Task: estimate the PBEsol result for Hg2SnS2Te (I4/mmm).
Answer: mean density of states in a window of roughly ±0.2 eV centred on EF 0.296 states/eV per atom

Q: What does vdW-DF3-opt2 give for orthorhombic Ag7In (Pmmm)?
A: The mean density of states in a window of roughly ±0.2 eV centred on EF is 0.263 states/eV per atom.

Q: What does LDA give for tetragonal FeAgO4 (I-4) (+0.8% (100) biaxial strain)?
A: The mean density of states in a window of roughly ±0.2 eV centred on EF is 0.634 states/eV per atom, the spin polarization ratio near the Fermi energy is 62.32 % and the maximum spin magnetic moment on a single atom is 0.606 Bohr magnetons.

Task: estimate the PBEsol result for tetragonal MgTaCo6 (P4/mmm).
Answer: mean density of states in a window of roughly ±0.2 eV centred on EF 1.278 states/eV per atom, spin polarization ratio near the Fermi energy -79.16 %, arithmetic mean of the Voigt and Reuss shear moduli 76.32 GPa, E_VRH 203.4 GPa, elastic stiffness constant C11 264.8 GPa and elastic stiffness constant C12 171.1 GPa

Q: What does r2SCAN give for Mn2Sn (P-62m) (on the lattice of Mn2Ge)?
A: The mean density of states in a window of roughly ±0.2 eV centred on EF is 0.373 states/eV per atom, the spin polarization ratio near the Fermi energy is -27.41 % and the maximum spin magnetic moment on a single atom is 3.072 Bohr magnetons.

Task: estimate the rVV10 result for rhombohedral TiSnTaS6 (R3) (+1.6% (0001) biaxial strain).
Answer: mean density of states in a window of roughly ±0.2 eV centred on EF 0.231 states/eV per atom, strain energy 4.903 meV/atom and half-trace of the in-plane stress tensor (compression negative) 2.200 GPa

Q: What does AM05 give for tetragonal Ti2ZnGa (P4/mmm) (+3.6% biaxial strain parallel to (001), zero out-of-plane strain)?
A: The mean density of states in a window of roughly ±0.2 eV centred on EF is 0.957 states/eV per atom, the strain energy is 29.46 meV/atom and the half-trace of the in-plane stress tensor (compression negative) is 8.141 GPa.

Task: estimate the r2SCAN result for rhombohedral Ti4C3Sb (R-3m).
Answer: mean density of states in a window of roughly ±0.2 eV centred on EF 0.655 states/eV per atom

Q: What does r2SCAN give for Zr4N3 (R-3m)?
A: The mean density of states in a window of roughly ±0.2 eV centred on EF is 0.526 states/eV per atom.

Q: What does HSE06 give for cubic Co (Pm-3n) (remark: doubtful: the run may have ended in a false, metastable or unconverged electronic or spin state)?
A: The mean density of states in a window of roughly ±0.2 eV centred on EF is 0.417 states/eV per atom, the spin polarization ratio near the Fermi energy is -51.17 % and the maximum spin magnetic moment on a single atom is 2.188 Bohr magnetons.
In the lab, Co (P63/mmc) shows an ordered moment of 1.71 μB (powder, for Co).

Q: What does PBEsol give for orthorhombic ordered LaCuAl0.5Ga2.5 (Amm2) (ε_[001] = -2.4%, uniaxial)?
A: The mean density of states in a window of roughly ±0.2 eV centred on EF is 0.370 states/eV per atom, the strain energy is 2.972 meV/atom and the longitudinal stress in uniaxial tension (+) or compression (−) is -1.895 GPa.

Q: What does HSE06 give for orthorhombic MoNiAg2Al6 (Amm2) (ε_[100] = -2%, uniaxial)?
A: The mean density of states in a window of roughly ±0.2 eV centred on EF is 0.205 states/eV per atom, the strain energy is 2.858 meV/atom and the longitudinal stress in uniaxial tension (+) or compression (−) is -2.874 GPa.

Task: estimate the r2SCAN result for monoclinic LaY2Co4Pb2 (C2/m) (at the lattice parameters of LaY2Co4Ga2).
Answer: mean density of states in a window of roughly ±0.2 eV centred on EF 0.661 states/eV per atom, spin polarization ratio near the Fermi energy -33.90 % and maximum spin magnetic moment on a single atom 1.315 Bohr magnetons

Q: What does HSE06 give for monoclinic Bi4Sb3Se (Pm) (remark: doubtful: it relaxed to a cell whose proportions differ from the given one's by over 8%)?
A: The mean density of states in a window of roughly ±0.2 eV centred on EF is 0.344 states/eV per atom.

Task: estimate the r2SCAN result for cubic LaP2 (Fm-3m).
Answer: mean density of states in a window of roughly ±0.2 eV centred on EF 1.026 states/eV per atom and average band velocity magnitude at EF 5.393 10⁵ m/s

Q: What does v2-sregTM give for rhombohedral ordered Hf0.2Ti0.8C (R-3m)?
A: The mean density of states in a window of roughly ±0.2 eV centred on EF is 0.142 states/eV per atom.

Task: estimate the r2SCAN result for HfMnIrRh (F-43m).
Answer: mean density of states in a window of roughly ±0.2 eV centred on EF 0.290 states/eV per atom, average band velocity magnitude at EF 4.184 10⁵ m/s, spin polarization ratio near the Fermi energy 43.27 %, arithmetic mean of the Voigt and Reuss shear moduli 76.00 GPa, E_VRH 202.8 GPa and elastic stiffness constant C11 262.8 GPa

Task: estimate the PBEsol result for ScPtNiGa (P63mc).
Answer: mean density of states in a window of roughly ±0.2 eV centred on EF 0.650 states/eV per atom

Q: What does r2SCAN give for MnP-type PdSi (Pnma) (ε_[010] = +1.5%, uniaxial)?
A: The mean density of states in a window of roughly ±0.2 eV centred on EF is 0.223 states/eV per atom, the strain energy is 1.134 meV/atom and the longitudinal stress in uniaxial tension (+) or compression (−) is 1.647 GPa.

Task: estimate the PBEsol result for hexagonal Ni4ZnGaN2 (P-6m2).
Answer: mean density of states in a window of roughly ±0.2 eV centred on EF 0.759 states/eV per atom, arithmetic mean of the Voigt and Reuss shear moduli 60.87 GPa, E_VRH 163.2 GPa, elastic stiffness constant C11 225.8 GPa, elastic stiffness constant C12 111.1 GPa and elastic stiffness constant C13 156.1 GPa

Task: estimate the mBEEF result for tetragonal Na5CuN2 (I4/mmm) ([001] axis strained by +1%, remaining dimensions unchanged).
Answer: mean density of states in a window of roughly ±0.2 eV centred on EF 0.312 states/eV per atom, strain energy 0.551 meV/atom and longitudinal stress in uniaxial tension (+) or compression (−) 1.204 GPa

Q: What does LDA give for monoclinic AsSb (C2/m)?
A: The mean density of states in a window of roughly ±0.2 eV centred on EF is 0.081 states/eV per atom.

Task: estimate the r²SCAN+D3(BJ) result for tetragonal Pd5SnTe2 (I4/mmm) (-2% (001) biaxial strain).
Answer: mean density of states in a window of roughly ±0.2 eV centred on EF 0.298 states/eV per atom, strain energy 7.479 meV/atom and half-trace of the in-plane stress tensor (compression negative) -3.392 GPa

Q: What does LDA give for NbVI6 (P-31m)?
A: The mean density of states in a window of roughly ±0.2 eV centred on EF is 0.794 states/eV per atom, the spin polarization ratio near the Fermi energy is 71.17 % and the maximum spin magnetic moment on a single atom is 2.030 Bohr magnetons.

Task: estimate the r2SCAN result for orthorhombic YPdGeSi (Cmcm) (+1.5% (010) biaxial strain).
Answer: mean density of states in a window of roughly ±0.2 eV centred on EF 0.288 states/eV per atom, strain energy 2.419 meV/atom and half-trace of the in-plane stress tensor (compression negative) 1.429 GPa

Q: What does HSE06 give for Mg6NiGa2 (P-62m) (remark: doubtful)?
A: The mean density of states in a window of roughly ±0.2 eV centred on EF is 0.306 states/eV per atom.

Q: What does SCAN give for cubic ScBi (Pm-3m)?
A: The mean density of states in a window of roughly ±0.2 eV centred on EF is 1.370 states/eV per atom.

Task: estimate the OFR2 result for tetragonal MgPd5Al4 (P4/mmm).
Answer: mean density of states in a window of roughly ±0.2 eV centred on EF 0.338 states/eV per atom

Q: What does HSE06+D3(BJ) give for trigonal HfSnS2Te2 (P-3m1) (+2% (0001) biaxial strain)?
A: The mean density of states in a window of roughly ±0.2 eV centred on EF is 0.118 states/eV per atom.

Q: What does PBEsol give for tetragonal SrAu2Ga2 (P4/nmm)?
A: The mean density of states in a window of roughly ±0.2 eV centred on EF is 0.427 states/eV per atom.

Task: estimate the r2SCAN result for Zn2PtSn (Cmc21).
Answer: mean density of states in a window of roughly ±0.2 eV centred on EF 0.318 states/eV per atom

Task: estimate the r²SCAN-L result for tetragonal Zr3Pd5 (P4/mmm) (ε_[110] = +1.5%, uniaxial).
Answer: mean density of states in a window of roughly ±0.2 eV centred on EF 0.550 states/eV per atom